Simulation summary

Within PBEsol, AlGaIr$_4$Mn$_2$ (P4/mmm, no. 123) is found to have a volume per atom of 13.5 Å³/atom.

Within HSE06, CaPb$_2$Te$_3$ (I4/mmm, no. 139) is found to have a calculated direct gap E$_g$,dir of 1.593 eV.

Within SevenNet-0 (machine-learned potential), Mg2V2O7 (P-1) is found to have a volume per atom of 12.7 Å³/atom. In experiments on Mg2V2O7 (P-1), the volume is 12.13 Å³/atom (diffraction).

CuPt$_2$Zn (I4/mmm, no. 139) was studied in TM, where its volume per atom equals 13.6 Å³/atom.

Sr3Mg3In2Ga (P-62m) was studied in SOGGA, where its E$_{form}$ equals -0.31 eV per atom.

C$_4$H$_6$ (C2/m, no. 12) was studied in r2SCAN+D3(BJ), where its average electron effective mass equals 0.67 m_e.

Within MACE-MPA-0 (machine-learned potential), MnPt$_4$Ru$_5$ (P4/mmm, no. 123) (remark: not the ground state) is found to have a softest optical mode frequency at q = 0 (negative if unstable) of 53.64 cm-1.

Within mBEEF, AgCoLa$_2$Mg (P4/mmm, no. 123) is found to have a calculated bandgap of 0.00 eV.

Se$_3$SrZr (Pnma, no. 62) was studied in PBEsol, where its E$_{form}$ equals -1.63 eV per atom.

Within r2SCAN, Ga$_5$IrU (P4/mmm, no. 123) is found to have a softest optical mode frequency at q = 0 (negative if unstable) of 100.8 cm-1.

Within PBEsol, AgIn$_3$NiRh (Amm2, no. 38) (-2% biaxial strain in the (001) plane) is found to have a calculated bandgap of 0.00 eV.

Within LDA, Al$_3$As$_2$InN$_2$ (Cmm2, no. 35) is found to have a N(E) within ~0.2 eV of E$_F$ of 0.230 states/eV per atom.

Ge$_2$H$_7$NS (Cc, no. 9) was studied in rVV10, where its average electron effective mass equals 0.53 m_e.

Within PBEsol, AgAl$_6$Cu$_3$ (P3m1, no. 156) is found to have a volume per atom of 15.2 Å³/atom.

Ge$_3$Ta$_2$Zr$_2$ (C2/m, no. 12) was studied in r2SCAN, where its volume per atom equals 18.3 Å³/atom.

AuCo$_2$Sn (P4/mmm, no. 123) (-2% biaxial strain in the (100) plane) was studied in PBEsol, where its lattice parameter c equals 3.450 angstrom, its crystallographic density D$_x$ equals 13.11 g/cm³, its mean NN distance equals 2.608 angstrom, its minimum first-shell distance around Au equals 2.608 angstrom, its longest center-to-vertex distance in the Au coordination polyhedron equals 2.822 angstrom and its relative change in the (100) interplanar spacing equals 1.847 %.

O$_3$SnZr (Amm2, no. 38) (+1% biaxial strain in the (010) plane) was studied in HSE06, where its calculated bandgap equals 2.94 eV.

Ru$_2$ScTi$_2$V$_2$Zr (P$\bar{4}$m2, no. 115) was studied in HSE06, where its N(E) within ~0.4 eV of E$_F$ equals 0.315 states/eV per atom and its maximum spin magnetic moment on a single atom equals 2.596 μ_B.

Within PBEsol+DMFT, CrAg2 (Cmcm) (remark: not the ground state) is found to have a highest long-lived on-site d-electron moment in the paramagnetic (PM) phase of 4.616 μ_B and a largest instantaneous d-electron local moment of 4.661 μ_B.

Within r2SCAN, IrRe$_3$ (Pm$\bar{3}$m, no. 221) is found to have a volume per atom of 14.5 Å³/atom.

Ca8Rh (Fm-3m) was studied in r2SCAN, where its lattice parameter a equals 11.21 angstrom, its crystallographic density D$_x$ equals 1.997 g/cm³ and its mean NN distance equals 3.021 angstrom.

B$_2$CaSe$_6$Sr$_2$ (C2/m, no. 12) (on the lattice of Ba2CaB2Se6) was studied in r2SCAN0, where its calculated direct gap E$_g$,dir equals 3.419 eV.

Within MACE-MPA-0 (machine-learned potential), AgNi$_2$S$_4$V (P$\bar{4}$2m, no. 111) (+2% biaxial strain in the (001) plane, other dimensions held) is found to have an E$_{strained}$ − E$_{unstrained}$ of 4.435 meV per atom and a half-trace of the in-plane stress tensor (compression negative) of 1.663 GPa.

Within r2SCAN+rVV10, TaV$_4$W$_4$ (I4/mmm, no. 139) is found to have a N(E) within ~0.2 eV of E$_F$ of 0.943 states/eV per atom.

Within SevenNet-l3i5+D3(BJ) (machine-learned potential), C$_2$H$_6$Cl$_2$SSe (P2$_1$, no. 4) (remark: doubtful: it relaxed to a cell whose proportions differ from the given one's by over 8%) is found to have an E$_{form}$ of -0.28 eV per atom.

MnCl2 (P21) (on the lattice of CrCl2) was studied in HSE06, where its maximum spin magnetic moment on a single atom equals 4.594 μ_B.

SrMg2Hg2 (I4/mmm) (+1.6% biaxial strain in the (100) plane) was studied in MACE-MPA-0 (machine-learned potential), where its E$_{strained}$ − E$_{unstrained}$ equals 0.557 meV per atom and its half-trace of the in-plane stress tensor (compression negative) equals 0.186 GPa.

Within PBEsol, Tl2CuMnCl6 (C2/m) (spins up-up-down) is found to have a N(E) within ~0.4 eV of E$_F$ of 0.170 states/eV per atom, a spin polarisation near the Fermi level of 24.67 % and a maximum spin magnetic moment on a single atom of 3.728 μ_B.

Ba2LaAcO4Cl2 (Amm2) was studied in PBEsol, where its calculated direct gap E$_g$,dir equals 3.245 eV.

Within r2SCAN, Co$_2$Sn$_5$Y$_4$ (C2/m, no. 12) (-1% biaxial strain in the (010) plane) is found to have a longest center-to-vertex distance in the Y coordination polyhedron of 3.906 angstrom and a relative change in the (010) interplanar spacing of 0.812 %.

Within HSE06, AlV$_3$ (Cmcm, no. 63) is found to have a N(E) within ~0.2 eV of E$_F$ of 0.262 states/eV per atom and an energy difference ΔE with respect to the P63/mmc phase of -105.1 meV per atom.

Within PBEsol, Al$_5$AsGa$_3$P$_7$ (R3m, no. 160) (+0.75% biaxial strain in the (0001) plane) is found to have a hole effective mass (harmonic mean over directions) of 0.356 m_e, an E$_{strained}$ − E$_{unstrained}$ of 1.264 meV per atom and a half-trace of the in-plane stress tensor (compression negative) of 1.366 GPa.